Simulation summary

| compound | space group | system | experiment | method | remark | result |
|---|---|---|---|---|---|---|
| NbSiC2 | P3m1 | -1% biaxial strain in the (0001) plane | - | PBE | - | energy difference ΔE with respect to the unstrained lattice 3.464 meV per atom; average in-plane stress (tensile positive) -4.009 GPa |
| Ag3Ni3Sn2 | #6 | - | - | PET-OMat-S (machine-learned potential) | - | mean atomic volume 16.2 Å³/atom |
| tetragonal perovskite barium titanate | - | (001) in-plane biaxial strain of +0.75% | unstrained BaTiO3 (P4mm): electronic permittivity 5.76 (approximate, square of visible refractive index 2.4), refractive index 2.4 (average); unstrained BaTiO3 (tetragonal, P4mm): size of the birefringence 0.072 (single crystal, at 546.1 nm) | LDA | - | average high-frequency dielectric constant 6.387; zero-frequency electronic refractive index (directional average) 2.527; linear birefringence (e-ray index minus o-ray index) -0.106 |
| ordered Hg0.5Zn0.5Se0.5Te0.5 | #160 | (10-10) in-plane biaxial strain of -1% | - | Stillinger-Weber (force field) | - | energy difference ΔE with respect to the unstrained lattice 1.514 meV per atom; average in-plane stress (tensile positive) -0.874 GPa |
| NbO8Ti2V | #71 | -2.4% biaxial strain in (010), no Poisson relaxation | - | PBEsol | - | net magnetization 0.16 Bohr magnetons per atom |
| cadmium metastannate | #155 | (11-20) in-plane biaxial strain of +1.5% | - | PBE | doubtful | harmonic average of the effective mass of holes over crystal directions 1.687 mₑ |
| beta-silicon tetrabromide | - | - | - | LDA | - | harmonic average of the effective mass of holes over crystal directions 2.410 mₑ |
| As3Ga2In4Sb3 | #8 | - | - | PBEsol | - | mean atomic volume 29.4 Å³/atom |
| C2CuMn7 | #123 | - | - | MACE-MPA-0 (machine-learned potential) | - | elastic tensor component C44 60.47 GPa |
| GeN4Si2 | #9 | +2% biaxial strain in (001), no Poisson relaxation | - | HSE06@PBE | - | calculated band gap Eg 4.31 eV |
| cesium auride | #221 | uniaxially strained by -2.25% along [111], zero transverse strain | - | LDA | without LO-TO splitting | highest Γ-point phonon frequency 77 cm^-1 |
| BiSbTe3 | #26 | +1.6% biaxial strain in (001), no Poisson relaxation | - | r²SCAN+rVV10 | - | calculated min. direct gap 0.604 eV |
| GaAlO3 | R-3 | R-3 order with 38% unlike pairs | - | LDA | doubtful: it includes the strain energy of another functional's geometry | formation energy from the elements -2.93 eV/atom |
| MgCd2ZnO4 | Pm | +1.6% biaxial strain in the (100) plane | - | HSE06@PBE | - | calculated band gap Eg 2.05 eV |
| Al5BGa2N8 | #156 | using the In2Al5BN8 cell parameters | - | PBE | - | mean nearest-neighbor separation 1.900 angstrom; avg. NN distance at the Ga site (4 neighbors) 1.999 angstrom |
| O8TaV3 | #38 | - | - | PBEsol | - | a 5.917 angstrom; lattice constant b 5.721 angstrom; c lattice constant 8.500 angstrom; volumetric mass density 5.330 g/cc; mean nearest-neighbor separation 1.819 angstrom; shortest V–neighbor distance in the first coordination shell 1.680 angstrom |
| FeMnNi3Pd3 | #38 | - | - | PET-OMat-S (machine-learned potential) | - | formation energy from the elements -0.11 eV/atom |
| cubic perovskite lead metastannate | #221 | - | PbSnO3 (Fd-3m): band gap 2.8 eV (powder, UV-vis diffuse reflectance) | GW (G₀W₀@LDA) | - | calculated band gap Eg 3.01 eV |
| ScTi3N4 | Pm-3m | - | - | PET-OMat-S (machine-learned potential) | - | mean atomic volume 10.0 Å³/atom |
| Hf2VTiN4 | Cmmm | on the lattice of Hf2ZrTiN4 | - | PBEsol | - | mean density of states in a window of roughly ±0.2 eV centred on EF 0.425 states/eV per atom; spin polarisation near the Fermi level -4.43 %; maximum site-projected spin moment 1.384 Bohr magnetons |
| MnVSi2 | P21 | - | - | PBEsol | - | net magnetization 0.18 Bohr magnetons per atom |
| CsCl-type RbI | Pm-3m | +2% biaxial strain in the (001) plane, other dimensions held | RbI (Fm-3m): highest zone-centre phonon 76 cm⁻¹ (film, far-infrared transmission) | PET-MAD-S 1.6+D3(BJ) (machine-learned potential) | without LO-TO splitting | highest Γ-point phonon frequency 62 cm^-1 |
| PtNiTe2 | R3m | +2.25% biaxial strain in the (0001) plane | - | LDA | - | mean density of states in a window of roughly ±0.2 eV centred on EF 0.546 states/eV per atom; avg. Fermi velocity vF 6.698 10⁵ m/s; energy difference ΔE with respect to the unstrained lattice 10.28 meV per atom; average in-plane stress (tensile positive) 3.594 GPa |
| Co5Ag6Al | P3m1 | - | - | PET-OMat-S (machine-learned potential) | - | bulk modulus B0 115 GPa |
| ZnS2 | Pa-3 | - | - | PET-MAD-S 1.6 (machine-learned potential) | - | bulk modulus B0 81 GPa |
| ordered Hf0.25Zr0.75O2 | #38 | - | - | SevenNet-l3i5 (machine-learned potential) | - | formation energy from the elements -3.35 eV/atom |
| ordered LiCl0.75Br0.25 | #166 | at 4 gigapascals | - | PBE | - | relative volume change -10.04 % |
| PrOBr | P4/nmm | - | a = 4.071, c = 7.487 Å | PBEsol | - | volumetric mass density 6.356 g/cc; mean nearest-neighbor separation 2.598 angstrom; a 3.932 angstrom; c lattice constant 8.003 angstrom; avg. NN distance at the Pr site (4 neighbors) 2.301 angstrom |
| bulk Janus 3R-MoSSe | - | (0001) in-plane biaxial strain of -1% | - | optB88-vdW | - | mean atomic volume 19.6 Å³/atom |
| ordered In0.5Al0.5As0.5Sb0.5 | #25 | - | - | MACE-MPA-0+D3(BJ) (machine-learned potential) | - | lowest Γ-point phonon frequency excluding acoustic modes (imaginary reported as negative) 54.04 cm^-1 |
| BiCoCuSn | #156 | using the AuCuSnBi cell parameters | - | rSCAN | - | net magnetization 0.35 Bohr magnetons per atom |
| LaGe2NbO6 | Amm2 | - | - | SevenNet-0+D3(BJ) (machine-learned potential) | - | lowest Γ-point phonon frequency excluding acoustic modes (imaginary reported as negative) 40.79 cm^-1 |